Q: What does TPSS give for a neutral copper vacancy (V(Cu)) (10-fold site) in monoclinic KCu3S2 (#12) (36-atom cell)?
A: The calculated widest gap near the Fermi level is 0.746 eV and the calculated gap between filled and empty levels is 0.000 eV.
Experimentally, undoped KCu3S2 (C2/m) has a band gap of 1.46 eV (powder, UV-vis absorption).

Q: What does MACE-MPA-0 (machine-learned potential) give for TiTaNbC3 (Imm2)?
A: The shear modulus (Hill average) is 209.0 GPa, the Young's modulus (Hill average) is 515.6 GPa, the Poisson's ratio (Hill average) is 0.233, the longitudinal speed of sound in a polycrystal is 8.137 km/s, the transverse speed of sound in a polycrystal is 4.798 km/s and the elastic Debye temperature is 713.8 K.

Q: What does r2SCAN give for the (10-10) surface of YTaC2 (R-3m) (3.8 Å film)?
A: The work function is 3.40 eV.

Q: What does PBE give for a hexagonal TaP(11-20) slab (#187) (16.4 Å film)?
A: The work function is 4.21 eV.

Q: What does PBE+D3(BJ) give for an ultrathin sheet of monoclinic ordered SnS1.5Se0.5 (#6) (2 layers)?
A: The cleavage energy is 0.34 J/m².

Q: What does PBE give for a rutile IrO2(100) slab (11.2 Å film)?
A: The work function is 5.96 eV.

Task: estimate the PBE result for triclinic ordered Sc0.8Al0.1In0.1N (#2).
Answer: formation energy -1.57 eV per atom

Task: estimate the r2SCAN+rVV10 result for P substituting for S (site 1 of 4) in Mo3S4SeTe (Cm) (1 in 20).
Answer: substitution energy 1.72 eV

Task: estimate the rev-vdW-DF2 result for a sheet of SnZnSe2 (R3m) (2 layers) (remark: doubtful).
Answer: ionization energy 6.34 eV

Q: What does r2SCAN give for B2 ScAl (Pm-3m)?
A: The density of states within about 0.2 eV of the Fermi level is 0.357 states/eV per atom and the mean Fermi velocity is 5.074 10⁵ m/s.

Q: What does HSEsol give for a rhombohedral ordered Cs0.5Na0.5F(11-20) slab (#166) (7.6 Å film)?
A: The calculated smallest direct gap is 6.285 eV.

Q: What does SevenNet-0 (machine-learned potential) give for HfZrTiNi3Sn3 (Cm)?
A: The shear modulus (Hill average) is 33.00 GPa, the Young's modulus (Hill average) is 90.75 GPa, the highest zone-centre vibration of the computed cell is 209.2 cm⁻¹ and the energy of mixing from HfZr2Ni3Sn3 and HfTi2Ni3Sn3 in the Imm2 structure is 5.827 meV/atom.

Task: estimate the PBE result for a neutral S-on-Sb antisite in costibite CoSbS (Pmn21) (24-atom cell).
Answer: density of states within about 0.4 eV of the Fermi level 0.329 states/eV per atom

Task: estimate the r2SCAN result for zirconium substituting for hafnium (Zr(Hf)) (site 2 of 2) in orthorhombic Hf3WSi8 (#38) (1 in 12) (remark: doubtful: the cells may differ in a second way, such as a distortion that only some of them made, so their differences needn't come from the stated change).
Answer: substitution energy -0.52 eV

Q: What does SevenNet-0 (machine-learned potential) give for trigonal CoNi2Cu3 (#156)?
A: The formation energy is 0.05 eV per atom.

Q: What does SevenNet-l3i5+D3(BJ) (machine-learned potential) give for orthorhombic ordered Mg0.5Zn0.5F2 (#65)?
A: The formation energy is -2.98 eV per atom.